formula  space group  system  theory  remark  result  observed
fcc Cu  -  -  SevenNet-l3i5 (machine-learned potential)  -  relative energy E<sub>rel</sub> (reference: P63/mmc structure) 0.23 meV/atom  -
GeBi<sub>2</sub>Te<sub>4</sub>  -  atomically thin sheet, +2% uniaxial strain along the shortest lattice vector, other dimensions fixed  SCAN  doubtful  E<sub>vac</sub> − E<sub>CBM</sub> 4.50 eV  -
Hg2AuBi  F-43m  -  r²SCAN  -  electronic DOS in a window of about ±0.2 eV centered on the Fermi energy 0.520 states/eV per atom; average Fermi velocity 8.150 10⁵ m/s  -
ordered PtSi<sub>0.25</sub>Ge<sub>0.75</sub>  Pm, #6  (001) biaxial strain, ε = +2%  GGA-PBEsol  -  electronic DOS in a window of about ±0.2 eV centered on the Fermi energy 0.249 states/eV per atom; energy difference ΔE with respect to the unstrained lattice 8.877 meV/atom; ⟨σ<sub>∥</sub>⟩ (tension positive) 4.435 GPa  -
CdFe2B2O7  R-3c  -  PBE+U  -  total magnetic moment per atom 0.00 μB/atom  -
La<sub>2</sub>ScAlO<sub>6</sub>  R-3, #148  -  HSE  -  calculated min. direct gap 6.225 eV  -
ordered Sc<sub>0.5</sub>In<sub>0.5</sub>N  R-3m, #166  -  r²SCAN  doubtful: it includes the strain energy of another functional's geometry  enthalpy of formation -1.03 eV atom⁻¹  -
CdBe<sub>4</sub>SSe<sub>4</sub>  Imm2, #44  -  GGA-PBE  -  calculated electronic band gap 2.73 eV  -
ordered W<sub>0.5</sub>Mo<sub>0.5</sub>  R-3m, #166  -  RPBE  -  electronic DOS in a window of about ±0.2 eV centered on the Fermi energy 0.799 states/eV per atom; relative energy E<sub>rel</sub> (reference: P4/mmm structure) 401.8 meV/atom  -
GaAl2PAs2  I-4m2  +2% biaxial strain in the (001) plane  GGA-PBE  -  energy difference ΔE with respect to the unstrained lattice 6.054 meV/atom; ⟨σ<sub>∥</sub>⟩ (tension positive) 2.135 GPa  -
L12 Ni<sub>3</sub>Ge  -  -  GGA-PBEsol  doubtful  electronic DOS in a window of about ±0.2 eV centered on the Fermi energy 0.478 states/eV per atom  -
1T-NbTe<sub>2</sub>  P-3m1, #164  -  optB88-vdW  -  electronic DOS in a window of about ±0.2 eV centered on the Fermi energy 0.703 states/eV per atom; average Fermi velocity 4.112 10⁵ m/s  -
ordered In<sub>0.5</sub>Ga<sub>0.5</sub>Se<sub>0.5</sub>Te<sub>0.5</sub>  Cm, #8  (100) biaxial strain, ε = -0.5%  GGA-PBEsol  -  longest Ga bond length in the first coordination shell 2.982 angstrom; relative change in the (100) interplanar spacing 0.350 %  -
GeSi<sub>2</sub>N<sub>4</sub>  Cc, #9  -  HSE06@PBE  -  calculated min. direct gap 4.857 eV  -
LiCaSb  P4/nmm  +3% biaxial strain in the (001) plane, other dimensions held  GGA-PBEsol  -  mean nearest-neighbor separation 2.978 angstrom; shortest Li–X distance (X in the first shell) 2.874 angstrom; longest Li bond length in the first coordination shell 3.320 angstrom  -
HfTi3O8  P-4m2  -  GGA-PBE  without LO-TO splitting  maximum zone-center phonon frequency (no LO-TO splitting) 686 1/cm  -
AuCuO<sub>4</sub>  Amm2, #38  pressure: 2 GPa  vdW-DF-C09  -  average volume per atom 10.3 Å³ per atom  -
rock salt TaC  -  -  PET-OMat-S (machine-learned potential)  -  Voigt–Reuss–Hill shear modulus 178.6 GPa; Young's modulus E in the Hill approximation 452.4 GPa; second-order elastic constant C<sub>11</sub> 667.0 GPa; second-order elastic constant C<sub>12</sub> 151.3 GPa; second-order elastic constant C<sub>44</sub> 139.2 GPa; ν (Hill average) 0.267  shear modulus 216 GPa (room-temperature experiment of Brown et al. 1966), Young's modulus 560 GPa, C11 595 GPa (B1, single crystal, ultrasonics), C12 150 GPa (B1, single crystal, neutron data), C44 153 GPa (B1, single crystal, ultrasonics), Poisson's ratio 0.24 (face centered cubic)
YIn4N5  I4/m  on the lattice of YSc4N5  WC  -  calculated min. direct gap 1.194 eV  -
Li3Cl2Br  P-6m2  -  PBE+D3(BJ)  -  electron band mass 0.48 m_0  -
WSSe  -  atomically thin sheet, strained +3.2% along both in-plane axes  HSE06@PBE  -  calculated min. direct gap 1.788 eV  -
Lu<sub>3</sub>ScN  Pm-3m, #221  pressure: 1.5 GPa  rVV10  -  electronic DOS in a window of about ±0.2 eV centered on the Fermi energy 1.206 states/eV per atom  -
ordered W<sub>0.75</sub>Mo<sub>0.25</sub>Se<sub>2</sub>  Pmm2, #25  pressure: 3 GPa  GFN1-xTB (tight binding)  doubtful  electron band mass 0.55 m_0  -
TiNbMo<sub>2</sub>  Fm-3m, #225  -  r²SCAN  -  calculated electronic band gap 0.00 eV  -
ordered Zr<sub>0.5</sub>Hf<sub>0.5</sub>O<sub>2</sub>  Cmmm, #65  -  GGA-PBEsol  -  calculated electronic band gap 3.54 eV  -
W2Ru  P-3m1  -  r²SCAN  -  electronic DOS in a window of about ±0.2 eV centered on the Fermi energy 1.152 states/eV per atom; average Fermi velocity 4.308 10⁵ m/s  -
ordered Cs<sub>0.5</sub>Rb<sub>0.5</sub>CdF<sub>3</sub>  Fm-3m, #225  uniaxial strain ∥ [111]: -2%  GGA-PBE  -  average volume per atom 18.5 Å³ per atom  -
1T-CrTe<sub>2</sub>  -  -  optB88-vdW  -  total magnetic moment per atom 0.83 μB/atom  saturation moment per atom 0.7 μB (magnetisation)
4H-SiC  P6<sub>3</sub>mc, #186  pressure: 2 GPa  GW (G0W0@PBEsol)  -  calculated electronic band gap 3.08 eV  SiC (4H, P63mc) at ambient pressure: band gap 3.2 eV (scanning tunnelling spectroscopy)
CuP<sub>2</sub>  P2<sub>1</sub>/c, #14  applied [010]–[001] shear of +1.5%  GGA-PBE  -  mean nearest-neighbor separation 2.229 angstrom; shortest P–X distance (X in the first shell) 2.206 angstrom; longest P bond length in the first coordination shell 2.508 angstrom  -
Ti2CSi  R-3m  -  GGA-PBEsol  -  cell parameter a 3.024 angstrom; length of lattice vector c 19.29 angstrom; mass per unit volume 4.428 g/cm³; mean nearest-neighbor separation 2.248 angstrom; shortest C–X distance (X in the first shell) 2.099 angstrom; longest C bond length in the first coordination shell 2.099 angstrom  -
GaAlSb2  P-4m2  -  GGA-PBEsol  -  mass per unit volume 4.904 g/cm³; mean nearest-neighbor separation 2.653 angstrom; cell parameter a 4.338 angstrom; length of lattice vector c 6.121 angstrom; ⟨d<sub>NN</sub>⟩ (Sb site, 4-fold coordination) 2.655 angstrom  -